Simulation summary

crystal & space group & case & theory & remark & result & observed \\
\hline
Ga3N6Sc2Y & P3m1, No. 156 & - & HSEsol & - & computed Eg 1.73 eV & - \\
HfN (hafnium nitride) & P63/mmc, No. 194 & - & DFT (PBE) & - & volume per atom 11.6 Å^3/atom & HfN (Fm-3m): volume 11.53 Å³/atom (diffraction) \\
Ag2CuAl2 & I4/mmm & on the lattice of Co2CuAl2 & DFT (PBEsol) & - & average nearest-neighbor distance ⟨dNN⟩ 2.436 angstrom; avg. NN distance at the Ag site (8 neighbors) 2.586 angstrom & - \\
Cd6HgTe7 & R3m & +1.5% uniaxial strain along [0001] & DFT (PBE) & - & strain-induced change in total energy 1.193 meV per atom; uniaxial stress (+ tensile, − compressive) 0.712 GPa & - \\
Br3Cs2Ge2I3 & Pmmm, No. 47 & - & MACE-MPA-0 (machine-learned potential) & - & volume per atom 39.9 Å^3/atom & - \\
Re2O4Cl5 & P1 & - & HSE06@PBE & - & computed Eg 2.06 eV & - \\
Al2As2InSb & Imm2, No. 44 & - & vdW-DF-cx & - & computed lowest direct band-gap energy E_dir 0.572 eV & - \\
Li3As (lithium arsenide) & P6/mmm, No. 191 & - & DFT (PBE) & - & arithmetic mean of the Voigt and Reuss shear moduli 12.47 GPa; Young's modulus (Voigt–Reuss–Hill average) 32.21 GPa; stiffness matrix element C11 69.37 GPa; stiffness matrix element C12 10.03 GPa; stiffness matrix element C13 -0.15 GPa & - \\
CN2O2Pr2 & P-3m1, No. 164 & uniaxially strained by +1.5% along [11-20] & r2SCAN meta-GGA & - & largest local spin magnetic moment μ_spin 1.834 μB & - \\
HfK2MoO6 & P4/mmm, No. 123 & - & r2SCAN meta-GGA & - & volume per atom 13.0 Å^3/atom & - \\
GeSi7 & Cm, No. 8 & - & vdW-DF2 & doubtful: it includes the strain energy of another functional's geometry & formation energy from the elements 0.08 eV per atom & - \\
rock-salt hafnium carbide & Fm-3m, No. 225 & - & DFT (PBE) & - & lattice parameter a 4.652 angstrom; density 12.57 g/cc; average nearest-neighbor distance ⟨dNN⟩ 2.326 angstrom & a = 4.635 Å, density 12.3 g/cm³ (rocksalt, 298 K) \\